Computed values

calcium zirconate (CaZrO3) (R-3, No. 148) / r²SCAN+D3(BJ) / calculated smallest direct gap: 5.450 eV
TaVPt6 (Cmmm, No. 65), +1.6% biaxial strain in the (001) plane / HSE12s / volume: 15 Å³ per atom
Ta2Pd (P4/nmm, No. 129) / optB88-vdW / volume: 17 Å³ per atom
Pt3Pd3Ag3AlIn2 (Cmm2, No. 35) / DFT (PBEsol) / lowest optical phonon at the zone centre (negative if imaginary): 75.43 cm⁻¹
IrAsTe (P2_13, No. 198) / DFT (r2SCAN) / volume: 20 Å³ per atom
WCu5Al4 (P4/mmm) / DFT (PBEsol) / density of states within about 0.2 eV of the Fermi level: 0.253 states/eV per atom
Co3PtN (Pm-3m), +2% biaxial strain in the (001) plane / DFT (r2SCAN) / density: 11.48 g/cm³ / mean distance to the nearest neighbour: 2.058 Å / shortest distance from Co to its first shell of neighbours: 1.868 Å / longest distance from Co to its first shell of neighbours: 1.933 Å / strain normal to the (001) plane: -1.429 %
B3 beryllium telluride / vdW-DF3-opt2 / calculated band gap: 2.0 eV [measured: band gap 2.7 eV (zincblende)]
Ta2MoWC2 (P3m1, No. 156) / rSCAN / formation energy: -0.4 eV per atom
MgCdAg2 (Fm-3m) / vdW-DF-cx / calculated band gap: 0.0 eV
MgCu (P4/mmm) / r²SCAN-L / density of states within about 0.4 eV of the Fermi level: 0.296 states/eV per atom
ScRhNiZn (F-43m, No. 216) / mBEEF / calculated band gap: 0.0 eV
Ni5GeSi (P4/mmm, No. 123) / PET-OMat-S (machine-learned potential) (remark: without LO-TO splitting) / highest zone-center phonon frequency: 407 cm⁻¹
Ni2InSn (P6_3/mmc, No. 194) / hybrid DFT (HSE06) / lowest optical phonon at the zone centre (negative if imaginary): 68.44 cm⁻¹
copper aluminum ditelluride (CuAlTe2) (Pm, No. 6), at 1 GPa / HSE06+D3 (remark: doubtful; without LO-TO splitting) / highest zone-center phonon frequency: 360 cm⁻¹
Ti2W3 (R-3m, No. 166), +3% biaxial strain in the (0001) plane / SG4 / calculated band gap: 0.0 eV
SrHfO3 (R-3), +2% biaxial strain in the (0001) plane, other dimensions held / DFT (PBEsol) / calculated smallest direct gap: 4.358 eV [measured: SrHfO3 (Pnma): band gap 6.1 eV (film, spectroscopic ellipsometry)]
GaAl3N4 (Cm, No. 8) / DFT (r2SCAN) / calculated band gap: 4.1 eV [measured: Al0.75Ga0.25N (alloy, wurtzite, P63mc): band gap 5.25 eV (film, 300 K, deep-UV photoluminescence)]
CuSiP2 (I-42d, No. 122) / r²SCAN+SOC / density of states within about 0.2 eV of the Fermi level: 0.542 states/eV per atom
TiPd6In (P4/mmm) / PET-OMat-S (machine-learned potential) / formation energy: -0.6 eV per atom
Y2Mn2IrRuGe4 (C222, No. 21) / HSE12 / density of states within about 0.4 eV of the Fermi level: 0.306 states/eV per atom / spin polarisation near the Fermi level: 18.40 % / largest spin moment on one atom: 4.114 μB
Pb4Cd2SeS3Te2 (Cm) / MACE-MPA-0 (machine-learned potential) / formation energy: -0.5 eV per atom
Sn2CGe (I-42d) / PET-OMAD-S (machine-learned potential) / volume: 21 Å³ per atom
Hf4CN3 (I4/mmm, No. 139) / r²SCAN+rVV10+SOC / volume: 12 Å³ per atom